First-principles data

Compound & Symmetry & System & Functional & Result & observed \\
\hline
L12 AgPt$_{3}$ & - & magnesium substitutional on platinum, substituted fraction x = 1/24 & DFT (r2SCAN) & a 3.970 Å; average bond length at the dopant site (12 nearest neighbors) 2.794 Å; volume change per atom 0.167 % & - \\
GeKS4Y & #4 & - & DFT (r2SCAN) & a 6.511 Å; unit-cell edge length b 6.688 Å; c 8.625 Å & a = 6.428, b = 6.641, c = 8.612 Å (single crystal, 293 K, single-crystal X-ray diffraction, on the paper's own axes) \\
CaLa$_{4}$Se$_{5}$ & No. 87 & - & DFT (r2SCAN) & a 9.605 Å; c 6.076 Å & - \\
SbSn$_{4}$Sr$_{3}$ & No. 140 & lanthanum substitutional on strontium (11-fold site), substituted fraction x = 1/12 & DFT (r2SCAN) & a 8.948 Å; c 12.77 Å; average bond length at the dopant site (11 nearest neighbors) 3.627 Å; volume change per atom -0.820 % & - \\
C$_{7}$Ta$_{5}$V$_{2}$ & No. 166 & nitrogen substitutional on carbon (site 3 of 4), 14.3% N doping & DFT (r2SCAN) & a 3.102 Å; c 52.89 Å; average bond length at the dopant site (6 nearest neighbors) 2.196 Å; volume change per atom -0.391 % & - \\
Cu$_{7}$Ga$_{2}$Zn$_{2}$ & No. 44 & - & DFT (r2SCAN) & a 3.980 Å; unit-cell edge length b 11.04 Å; c 6.383 Å; ρ 8.463 g cm⁻³; average nearest-neighbor distance ⟨d$_{NN}$⟩ 2.477 Å; shortest interatomic contact 2.438 Å & - \\
Ge$_{4}$Pd$_{2}$Sr$_{3}$ & - & (110) thin film, with a thickness of about 8 Å, orientation given in the ordered crystal's own axes & DFT-PBEsol & a 6.317 Å; unit-cell edge length b 8.836 Å; average nearest-neighbor distance ⟨d$_{NN}$⟩ 2.634 Å; vertical distance between the top and bottom atoms 6.376 Å & - \\
Ni5Sb2 & P-1 & - & DFT (r2SCAN) & a 5.402 Å; unit-cell edge length b 6.077 Å; c 6.961 Å & - \\
AlInN$_{4}$Sc$_{2}$ & No. 10 & - & DFT (r2SCAN) & a 5.382 Å; unit-cell edge length b 3.169 Å; c 5.487 Å; ρ 5.418 g cm⁻³; average nearest-neighbor distance ⟨d$_{NN}$⟩ 2.185 Å; mean interatomic distance between indium and its 6 nearest neighbouring atoms 2.260 Å & - \\
BiCu$_{2}$Pd$_{9}$ & No. 123 & platinum substitutional on palladium (site 2 of 4), substituted fraction x = 1/18 & DFT (r2SCAN) & a 3.973 Å; c 11.54 Å; average bond length at the dopant site (12 nearest neighbors) 2.728 Å; volume change per atom 0.074 % & - \\
Br$_{5}$PSr$_{4}$ & No. 12 & - & hybrid DFT (HSE06) & a 19.34 Å; unit-cell edge length b 4.498 Å; c 8.751 Å; ρ 3.548 g cm⁻³; average nearest-neighbor distance ⟨d$_{NN}$⟩ 3.069 Å; β angle of the conventional unit cell 106.2 ° & - \\
CaO$_{3}$Sn & No. 14 & - & hybrid DFT (HSE06) & a 6.428 Å; unit-cell edge length b 5.512 Å; c 7.310 Å & - \\
Ca3VN3 & Cmcm & Cd substituting for V, 1 in 4 & hybrid DFT (HSE06) & a 8.791 Å; unit-cell edge length b 10.35 Å; c 4.976 Å; average bond length at the dopant site (3 nearest neighbors) 2.191 Å; volume change per atom 2.422 % & - \\
NbCrN & P4/nmm & - & DFT (r2SCAN) & a 3.008 Å; c 7.365 Å & a = 3.037, c = 7.391 Å (diffraction) \\
ordered AlP$_{0.25}$As$_{0.75}$ & No. 31 & beryllium substitutional on aluminum (site 3 of 4), substituted fraction x = 1/16 & DFT (r2SCAN) & a 3.956 Å; unit-cell edge length b 15.81 Å; c 5.609 Å; average bond length at the dopant site (4 nearest neighbors) 2.267 Å; volume change per atom -1.521 % & - \\
Sb$_{2}$Sr$_{2}$Zn & No. 72 & tellurium substitutional on antimony, substituted fraction x = 1/12 & DFT (r2SCAN) & a 6.897 Å; unit-cell edge length b 13.62 Å; c 6.810 Å; average bond length at the dopant site (2 nearest neighbors) 2.951 Å; volume change per atom 0.049 % & - \\
Cu2HgSiS4 & Pmn21 & Ca substituting for Cu, 1 in 8 & DFT (r2SCAN) & a 7.809 Å; unit-cell edge length b 6.528 Å; c 6.314 Å; average bond length at the dopant site (4 nearest neighbors) 2.667 Å; volume change per atom 4.694 % & - \\
CdKRbSn & No. 38 & - & DFT (r2SCAN) & a 6.578 Å; unit-cell edge length b 11.19 Å; c 8.684 Å; ρ 3.696 g cm⁻³; average nearest-neighbor distance ⟨d$_{NN}$⟩ 3.298 Å; mean interatomic distance between tin and its 2 nearest neighbouring atoms 2.781 Å & - \\
FeGe2 & I4/mcm & Au substituting for Fe, 1 in 8 & DFT (r2SCAN) & a 5.970 Å; c 5.025 Å; average bond length at the dopant site (10 nearest neighbors) 2.695 Å; volume change per atom 3.881 % & - \\
Ga$_{2}$O$_{7}$Ti$_{2}$ & No. 14 & - & DFT-PBEsol & a 5.201 Å; unit-cell edge length b 9.784 Å; c 5.438 Å & - \\
C$_{4}$Nb$_{4}$TiW & No. 2 & magnesium substitutional on titanium, substituted fraction x = 1/4 & DFT (r2SCAN) & a 3.136 Å; unit-cell edge length b 5.428 Å; c 7.596 Å; average bond length at the dopant site (6 nearest neighbors) 2.246 Å; volume change per atom 0.407 % & - \\
PTi & No. 109 & - & DFT (r2SCAN) & a 3.305 Å; c 11.46 Å; ρ 4.186 g cm⁻³; average nearest-neighbor distance ⟨d$_{NN}$⟩ 2.511 Å; mean interatomic distance between titanium and its 6 nearest neighbouring atoms 2.525 Å & PTi (hexagonal, P63/mmc): density 4.27 g/cm³ (theoretical density) \\
δ-AuSn & No. 194 & yttrium substitutional on gold, substituted fraction x = 1/16 & DFT (r2SCAN) & a 4.365 Å; c 5.705 Å; average bond length at the dopant site (8 nearest neighbors) 3.040 Å; volume change per atom 2.338 % & - \\
MoZn$_{6}$ & No. 225 & - & DFT (r2SCAN) & a 7.632 Å & - \\